Computed values

Compound	Symmetry	Theory	Result	lab value
orthorhombic Na2SrCdSb2	Pmc2_1	HSE	theoretical Eg (direct) 0.77 eV	-
tetragonal ZnGeN2	P-4m2	r²SCAN	theoretical Eg (direct) 1.53 eV	ZnGeN2 (Pna21): band gap = 3.42 eV (powder)
tetragonal K2LiYSb2	P-4m2	HSE	theoretical Eg (direct) 2.34 eV	-
Na4SiO4	P-1	GGA-PBE	theoretical Eg (direct) 3.31 eV	-
tetragonal Na4AgBr5	I4/mmm	HSE	theoretical Eg (direct) 4.65 eV	-
tetragonal Rb2MoBr6	I4/mmm	HSE	theoretical Eg (direct) 1.21 eV	-
tetragonal PbSnF8	I-4m2	HSE	theoretical Eg (direct) 4.18 eV	-
orthorhombic Cs2LiNbS4	Fddd	HSE	theoretical Eg (direct) 3.31 eV	-
FeF3	I4/mmm	r²SCAN+U	theoretical Eg (direct) 4.22 eV	-
cubic NaZnAs	F-43m	r²SCAN+rVV10	theoretical Eg (direct) 0.39 eV	-
Ba3In2O5Cl2	I4/mmm	HSE	theoretical Eg (direct) 3.97 eV	-
rutile-type BeF2	P4_2/mnm	r²SCAN	theoretical Eg (direct) 10.24 eV	-
tetragonal ScPaF8	P422	HSE	theoretical Eg (direct) 6.28 eV	-
tetragonal TlAgCd2S4	I-4	HSE	theoretical Eg (direct) 1.10 eV	-
monoclinic KNa2Au3Se3	P2_1/m	HSE	theoretical Eg (direct) 2.71 eV	-
stannite Cu2ZnGeSe4	I-42m	HSE	theoretical Eg (direct) 0.81 eV	Cu2ZnGeSe4 (I-4): band gap = 1.38 eV (powder, diffuse reflectance)
tetragonal LiReO2F4	P-42_1m	HSE	theoretical Eg (direct) 5.01 eV	-
monoclinic GeSi2O6	C2	HSE	theoretical Eg (direct) 6.99 eV	-
orthorhombic Ba2AgNiO4	Cmmm	r²SCAN	theoretical Eg (direct) 0.49 eV	-
BaPtF5	P-1	HSE	theoretical Eg (direct) 3.26 eV	-
CsBiW2O8	P-3	HSE	theoretical Eg (direct) 5.26 eV	-
orthorhombic BaInAlSe4	Ama2	HSE	theoretical Eg (direct) 3.35 eV	-
CsCuZn2Se3	Ama2	HSE	theoretical Eg (direct) 1.23 eV; ρ_calc 5.30 g/cm³; ΔE vs. competing phases 46 meV per atom	-
chalcopyrite MnGeP2	-	HSE06+D3	theoretical Eg (direct) 2.33 eV; ρ_calc 3.89 g/cm³	-
rhombohedral LuGaO3	R3c	HSE	theoretical Eg (direct) 5.41 eV	-
triclinic La2CrO2I4	P-1	r²SCAN+U	theoretical Eg (direct) 1.47 eV	-
monoclinic AgIn2Te3I	Cm	HSE	theoretical Eg (direct) 1.27 eV	-
triclinic Be3H4ClF	P1	HSE	theoretical Eg (direct) 6.99 eV; ρ_calc 1.43 g/cm³; ΔE vs. competing phases 54 meV per atom	-
triclinic Al2Si2O7	P-1	HSE	theoretical Eg (direct) 7.28 eV	-
monoclinic KScSi2O5(OH)2	P2_1	r²SCAN+rVV10	theoretical Eg (direct) 5.56 eV	-
VSiF6	P312	r²SCAN+U	theoretical Eg (direct) 3.84 eV	-
tetragonal HeCoF3	I4/mcm	HSE	theoretical Eg (direct) 4.08 eV; ρ_calc 3.56 g/cm³	-